Ti$_{3}$Mo$_{5}$ (space group Fmmm, orthorhombic) was studied in r2SCAN+SOC, where its mean atomic volume equals 15.7 Å3/atom.

AgCo$_{2}$Al$_{3}$ (space group P4/mmm, tetragonal) was studied in r2SCAN, where its mean atomic volume equals 12.9 Å3/atom.

Measurements on unstrained ZrSe3 (P21/m) find a volume of 23.74 Å³/atom (diffraction). Within SCAN+rVV10, ZrSe$_{3}$ (space group P2$_{1}$/m, monoclinic) (+1.5% biaxial strain parallel to (001)) is found to have a mean atomic volume of 24.6 Å3/atom.

Within r2SCAN, TaMoSi$_{2}$P$_{2}$ (space group P4mm, tetragonal) is found to have a mean atomic volume of 14.7 Å3/atom.

Rb$_{4}$Au$_{4}$Se$_{2}$TeS (space group Imm2, orthorhombic) was studied in r2SCAN+D3(BJ)-ATM+SOC, where its mean atomic volume equals 32.4 Å3/atom.

Sc$_{6}$Pt$_{4}$AlGa (space group C2/m, monoclinic) was studied in MACE-MPA-0 (machine-learned potential), where its mean atomic volume equals 19.1 Å3/atom.

Measurements on unstrained YNbO4 (C2/c) find a volume of 12.36 Å³/atom (diffraction). YNbO4 (space group P2/c) (-2.4% uniaxial strain along [100]) was studied in HSE06, where its mean atomic volume equals 12.0 Å3/atom.

CaLaIr$_{2}$Sn$_{2}$ (space group P4mm, tetragonal) was studied in PET-MAD-S 1.6 (machine-learned potential), where its mean atomic volume equals 24.0 Å3/atom.

Within r2SCAN, Na2ScO6Cl (space group R-3) is found to have a mean atomic volume of 10.0 Å3/atom.

La$_{4}$Se$_{3}$SCl$_{4}$ (space group Pm, monoclinic) was studied in PET-OMat-S (machine-learned potential), where its mean atomic volume equals 25.1 Å3/atom.

Measurements on NbO2 (I41/a) find a volume of 11.72 Å³/atom (diffraction). rutile NbO$_{2}$ was studied in TM, where its mean atomic volume equals 11.8 Å3/atom.

In the lab, NiTe2 (P-3m1) shows a volume of 22.94 Å³/atom (diffraction). Within WC, NiTe$_{2}$ (space group Pa$\bar{3}$, cubic) is found to have a mean atomic volume of 21.5 Å3/atom.